1. ScAlO3 perovskite, lithium replacing scandium (LiSc), 1-in-8 replacement: r2SCAN a 5.246 Å, lattice parameter b 7.132 Å, c-axis lattice parameter 4.953 Å, average distance from the impurity site to the 8 nearest atoms 2.340 Å, relative change in volume per atom -0.174 %
2. Mg6Rh2Pd (space group P-3m1), Ag substituting for Mg (next to 3 Mg, 1 Pd and 3 Rh), 1 in 24: r2SCAN a 4.529 Å, c-axis lattice parameter 8.421 Å, average distance from the impurity site to the 7 nearest atoms 2.743 Å, relative change in volume per atom -0.578 %
3. B2InP2As (space group Pmm2): r2SCAN a 3.487 Å, lattice parameter b 3.508 Å, c-axis lattice parameter 15.99 Å, crystallographic density Dx 4.641 g/cm^3, ⟨dNN⟩ 2.125 Å, average distance from B to its 4 nearest neighbors 2.071 Å
4. Hf2N2O (space group C2/m): r2SCAN a 13.59 Å, lattice parameter b 3.239 Å, c-axis lattice parameter 8.124 Å, crystallographic density Dx 11.36 g/cm^3, ⟨dNN⟩ 2.114 Å, β angle of the conventional unit cell 100.4 degrees
5. Tl2Au4S3 (space group Pmmn), lead replacing gold (PbAu) (site 2 of 2), 1-in-16 replacement: r2SCAN a 7.586 Å, lattice parameter b 12.43 Å, c-axis lattice parameter 4.767 Å, average distance from the impurity site to the 2 nearest atoms 2.847 Å, relative change in volume per atom 1.358 %
6. Ti4Fe3Rh (space group P4/mmm): r2SCAN (remark: doubtful) a 2.997 Å, c-axis lattice parameter 12.09 Å, crystallographic density Dx 7.066 g/cm^3, ⟨dNN⟩ 2.571 Å, average distance from Rh to its 14 nearest neighbors 2.820 Å
7. LaYIrZn (space group F-43m), Gd substituting for La, 1 in 8: PBEsol a 7.036 Å, average distance from the impurity site to the 8 nearest atoms 2.977 Å, relative change in volume per atom -0.809 %
8. Na2MgAlF7 (space group Imma): HSE06 a 7.083 Å, lattice parameter b 10.02 Å, c-axis lattice parameter 7.339 Å; vs experiment: a = 7.051, b = 9.968, c = 7.285 Å (diffraction, on the paper's own axes)